[GGA-PBE] Ti2ZrBa3O9 (space group Pmm2, No. 25), +2.4% biaxial strain in the (001) plane: volume per atom = 14 Å³ per atom
[GGA-PBE] MoTa2VO8 (space group Cm), +0.5% biaxial strain in the (001) plane: net magnetic moment μ = 0.3 μ_B/atom
[GGA-PBEsol] Ti2MnO4 spinel, +0.5% uniaxial strain along [110]: theoretical band gap = 0.0 eV
[PBE+U+D3(BJ)-ATM] ZrSiO4 (space group P4/nbm, No. 125): volume per atom = 10 Å³ per atom; vs experimental value: ZrSiO4 (I41/amd): volume = 10.93 Å³/atom (diffraction)
[GGA-PBE] 6H-SiC (space group P63mc, No. 186), +1% uniaxial strain along [11-20]: lattice parameter along the a axis = 3.098 Å, unit-cell edge length c = 15.17 Å, density = 3.149 g/cm^3, mean NN distance = 1.896 Å, shortest Si–X distance (X in the first shell) = 1.895 Å, d_max from Si to its first coordination shell = 1.905 Å; vs experimental value: unstrained SiC (6H, P63mc): density = 3210 kg/m³ (300 K); unstrained SiC (α, hexagonal, P63mc): a = 3.073, c = 15.08 Å
[GLLB-SC] cubic TiPbO3 (space group Pm-3m, No. 221), started as Pm-3m: theoretical band gap = 3.0 eV
[DFT-LDA] Al10CuPt4 (space group I4/mmm, No. 139): DOS within ~0.4 eV of E_F = 0.366 states/eV per atom
[MACE-MPA-0 (machine-learned potential)] tetragonal ThAs2: volume per atom = 24 Å³ per atom; vs experimental value: volume = 23.86 Å³/atom (diffraction)
[PET-MAD-S 1.6 (machine-learned potential)] Co2Si-type Ni2Ge, +1% biaxial strain in the (100) plane: volume per atom = 12 Å³ per atom
[DFT-LDA] CdCuS2 (space group P-4m2, No. 115), at 2 GPa: DOS within ~0.2 eV of E_F = 0.749 states/eV per atom, ⟨v_F⟩ = 3.118 10⁵ m/s
[GGA-PBEsol] Sn2CdPb3S6 (space group Cmmm, No. 65): DOS within ~0.4 eV of E_F = 0.060 states/eV per atom
[MACE-MPA-0 (machine-learned potential)] BaAl2ZrO6 (space group R32) (remark: without LO-TO splitting): top zone-centre optical mode = 730 cm-1